ReOF2 in C2/m / rVV10 / cell volume per atom: 14.2 Å^3/atom
Hf3Ti2N5 in I4/mmm / r2SCAN / cell volume per atom: 10.9 Å^3/atom
TiVS2 in P-31m / PBEsol / cell volume per atom: 13.6 Å^3/atom
Pb2OPo in P4/nmm / HSE06 / cell volume per atom: 28.0 Å^3/atom
CoRh2Se3S in R-3m / r2SCAN / cell volume per atom: 17.8 Å^3/atom
barium metatantalate (BaTa2O6) in P-31m / r2SCAN / cell volume per atom: 15.7 Å^3/atom
OsHBrCl5 in Cm / r²SCAN+D3(BJ) / cell volume per atom: 24.0 Å^3/atom
ordered Ba0.5Sr0.5PtSn3 in Amm2 / r2SCAN / cell volume per atom: 26.7 Å^3/atom
ordered Hf0.5Ti1.5Mn in P4/mmm / PET-OMat-S (machine-learned potential) / cell volume per atom: 15.4 Å^3/atom
Ca2CuAgCoO2S2 in I-4m2 / PBEsol / cell volume per atom: 14.4 Å^3/atom
Mn4PdNi5 in Pmmm / HSE12 (remark: doubtful: it relaxed to a cell whose proportions differ from the given one's by over 8%) / cell volume per atom: 13.2 Å^3/atom
Cs2PaF7 in C2/c / PBEsol / cell volume per atom: 18.2 Å^3/atom; vs experiment: volume 18.07 Å³/atom (100 K, diffraction)
Ni2InZn in I4/mmm / r2SCAN / cell volume per atom: 13.4 Å^3/atom
ZrTaC in C2/m / r²SCAN+SOC / cell volume per atom: 15.4 Å^3/atom
Ni2AlSiGe2 in P1 / HSE06 / cell volume per atom: 13.7 Å^3/atom
TaWCo4 in P63mc / r2SCAN / cell volume per atom: 12.0 Å^3/atom